DFT results

With DFT (r2SCAN), we obtain for Sc2FeIr5B2 (P4/mbm, No. 127) a volume per atom of 13.3 Å^3/atom. When it is measured, the volume is 13.30 Å³/atom (diffraction). Calculations on HgNi2Se3 (P-3m1, No. 164) with DFT (r2SCAN) yield a volume per atom of 19.1 Å^3/atom. Calculations on PtSi15C16 (Cm, No. 8) with DFT (r2SCAN) yield a volume per atom of 10.6 Å^3/atom. With hybrid DFT (HSE06), we obtain for Lu2ZrO5 (C2/c) a volume per atom of 13.7 Å^3/atom.